First-principles data

At the WC level, SrSnNbTiO6 (space group F-43m) (ε_biax = +0.75% in the (001) plane) shows a N(E) within ~0.2 eV of EF of 0.265 states/eV per atom.
According to HSE06, an atomically thin sheet of HfO2 has a calculated smallest direct gap of 6.740 eV.
According to GLLB-SC, h-BN has a calculated smallest direct gap of 6.386 eV. When BN (hexagonal (h-BN), P63/mmc) is measured, the smallest direct gap is 6.4 eV (film, 300 K, photocurrent spectroscopy).
According to PBE+D3(BJ), ZrPCl (space group P3m1) (ε_biax = +1.6% in the (0001) plane) has a strain energy Es of 4.178 meV per atom and a mean in-plane stress (negative in compression) of 1.867 GPa.
At the SevenNet-l3i5 (machine-learned potential) level, FeCoNi2B4 (space group Pm) shows an arithmetic mean of the Voigt and Reuss shear moduli of 82.12 GPa and a Hill-averaged Young's modulus of 223.0 GPa.
At the r²SCAN level, HgSn2 (space group Fm-3m) shows a C11 of 57.38 GPa, a C12 of 48.67 GPa and a C44 of -12.84 GPa.
At the GGA-PBEsol level, Fe5Co4Ni (space group Cmmm) (+0.8% biaxial strain in the (001) plane) shows a N(E) within ~0.2 eV of EF of 0.995 states/eV per atom, a spin polarisation of the electronic states near the Fermi level of -71.99 %, a maximum spin magnetic moment on a single atom of 2.698 μB, a strain energy Es of 0.322 meV per atom and a mean in-plane stress (negative in compression) of 0.848 GPa.
According to GGA-PBEsol, ordered Hf0.4Zr0.6N (space group C2/m) has an E_form of -1.98 eV/atom.